DFT results

Within r²SCAN+U, YTi3O6 in Ia-3 is found to have a shear modulus of elasticity of 63 GPa and a Young's modulus E of 170 GPa.

Within r2SCAN, Ag2PaSbO6 in R3 is found to have a formation energy of -1.8 eV per atom.

Within r2SCAN, NaTaWN4 in I-4 is found to have a formation energy of -0.8 eV per atom.

Within r2SCAN, monoclinic Zn3CoTaN4 in P21/c, No. 14 is found to have a calculated band gap of 0.0 eV.

Within r²SCAN+rVV10, monoclinic Bi2ZnFeTe5 in Pm, No. 6 (remark: without spin-orbit coupling) is found to have a calculated band gap of 0.2 eV.

Within r2SCAN, tetragonal KAg2F6 in P4/m, No. 83 is found to have a crystallographic density Dx of 4.04 g/cm³ and a cohesive energy Ec of 3.02 eV per atom.

Within HSE06, trigonal Ca2Os2O7 in P3121, No. 152 is found to have a calculated band gap of 0.7 eV. Measurements on Ca2Os2O7 (Imma) find an optical gap of 0.24 eV (roughly, a direct gap, at 20 K, by linear extrapolation of optical conductivity, on a polycrystal).

tetragonal Co2IrSb in I-4m2, No. 119 was studied in r2SCAN, where its shear modulus of elasticity equals 64 GPa and its Young's modulus E equals 174 GPa.

rhombohedral HgNi5O6 in R-3m, No. 166 was studied in r²SCAN+U, where its calculated band gap equals 1.0 eV.

tetragonal VCrNi2 in I-4m2, No. 119 was studied in r2SCAN, where its maximum atomic magnetic moment μ_max equals 2.63 μB, its magnetic polarization J equals 0.82 T, its absolute DOS spin polarization at EF equals 7 % and its energy of the lowest non-ferromagnetic order relative to the ferromagnetic state equals 117 meV per magnetic atom.

Within r2SCAN, Mo2FeAl8 in C2/m is found to have a magnetization M of 0.0 μB/atom.

Cr2Co3H6 in C2/m was studied in r2SCAN, where its calculated band gap equals 0.0 eV.

monoclinic Hf6V2Ge in C2/m, No. 12 was studied in r2SCAN, where its maximum atomic magnetic moment μ_max equals 2.20 μB, its magnetic polarization J equals 0.00 T and its absolute DOS spin polarization at EF equals 0.00 %.

Within r2SCAN, the (101) face of tetragonal Co2Rh in I4/mmm, No. 139 is found to have a surface energy per unit area of 2.5 J/m².

Within r2SCAN, orthorhombic Be3N2 in Cmc21, No. 36 is found to have a compression modulus of 98 GPa.

trigonal CoMoSe4 in P3m1, No. 156 was studied in r²SCAN+rVV10, where its magnetization M equals 0.0 μB/atom.

Within r²SCAN+rVV10, tetragonal NaLiS in P4/nmm, No. 129 is found to have a shear modulus of elasticity of 24 GPa and a Young's modulus E of 60 GPa.

Cu5MgO8 in P-1 was studied in r2SCAN, where its average volume per atom equals 10 A^3/atom.

Within r2SCAN, Sc2RhO5 in P-3c1 is found to have a crystallographic density Dx of 5.14 g/cm³, a ΔE vs. competing phases of 120 meV per atom, a cohesive energy Ec of 6.11 eV per atom and a DOS at the Fermi level of 0.16 per eV per atom.

Within r²SCAN+rVV10, trigonal Zn3SnSe5 in P3m1, No. 156 is found to have a formation energy of -0.7 eV per atom.

Within r2SCAN, orthorhombic Mo4Ir5Ge in Pmc21, No. 26 is found to have a crystallographic density Dx of 15.66 g/cm³, a ΔE vs. competing phases of 50 meV per atom, a cohesive energy Ec of 6.50 eV per atom and a DOS at the Fermi level of 0.48 per eV per atom.

monoclinic Ta2VO7 in P21/c, No. 14 was studied in r²SCAN+U+rVV10 (remark: the magnetic order is undecided), where its maximum atomic magnetic moment μ_max equals 0.86 μB, its magnetic polarization J equals 0.10 T and its energy of the lowest non-ferromagnetic order relative to the ferromagnetic state equals 0.0 meV per magnetic atom.

Within r2SCAN, SrTh2H6 in P4/nmm is found to have an average volume per atom of 14 A^3/atom.

orthorhombic Ag2InSbO6 in Ibca, No. 73 was studied in r²SCAN+rVV10, where its crystallographic density Dx equals 7.01 g/cm³, its ΔE vs. competing phases equals 87 meV per atom and its cohesive energy Ec equals 3.95 eV per atom.

Within r²SCAN+U+rVV10, monoclinic Ga2SnVO4 in P21/m, No. 11 is found to have a crystallographic density Dx of 5.83 g/cm³, a ΔE vs. competing phases of 109 meV per atom and a DOS at the Fermi level of 0.22 per eV per atom.

monoclinic BeB2C2 in Cc, No. 9 was studied in r2SCAN, where its magnetization M equals 0.0 μB/atom.

Within r2SCAN, orthorhombic Mo13Si2 in Pnnm, No. 58 (no spin) is found to have a calculated band gap of 0.0 eV.

tetragonal CrSn2O6 in P42/mnm, No. 136 was studied in r²SCAN+U+rVV10 (remark: the magnetic order is undecided), where its magnetization M equals 0.2 μB/atom.

trigonal NiGeIrO6 in P312, No. 149 was studied in r²SCAN+U (remark: the magnetic order is undecided), where its maximum atomic magnetic moment μ_max equals 1.70 μB and its magnetic polarization J equals 0.00 T.

Mn3As in Cmcm was studied in r²SCAN+rVV10, where its crystallographic density Dx equals 6.87 g/cm³, its cohesive energy Ec equals 3.66 eV per atom and its DOS at the Fermi level equals 0.338 per eV per atom.

Within r2SCAN, orthorhombic Ti5NiN in Pnma, No. 62 is found to have a crystallographic density Dx of 5.12 g/cm³, a ΔE vs. competing phases of 73 meV per atom, a cohesive energy Ec of 5.38 eV per atom and a DOS at the Fermi level of 0.85 per eV per atom.

cubic Nb3Fe3C in Fd-3m, No. 227 was studied in PBEsol, where its shear modulus of elasticity equals 127 GPa and its Young's modulus E equals 328 GPa.